TiSiO4 (space group Cmmm), pressure: 20 GPa by HSE06 -> calculated band gap 2.72 eV
Ga3Al2As3P2 (space group Cm) by r²SCANh -> calculated band gap 2.22 eV
TiS2 (space group P6_3mc), ε_biax = +1.6% in the (0001) plane by r²SCAN+rVV10 -> calculated band gap 0.42 eV; vs lab value: unstrained TiS2 (P-3m1): band gap 0.2 eV (approximate, degenerate semiconductor)
ZnTe (space group F-43m), +1% [111] uniaxial strain by HSE06 -> calculated band gap 2.19 eV; vs lab value: unstrained ZnTe (F-43m): band gap 2.26 eV
TaSi (space group Pnma) by PBEsol -> calculated band gap 0.00 eV
TiMoNbC3 (space group C2) by r²SCAN -> calculated band gap 0.00 eV
Ga2Se2Te (space group I4_1md) by PBEsol -> calculated band gap 1.59 eV
Cd3Hg2SeTe4 (space group R3m), ε_biax = -1.6% in the (10-10) plane by HSE06 -> calculated band gap 0.61 eV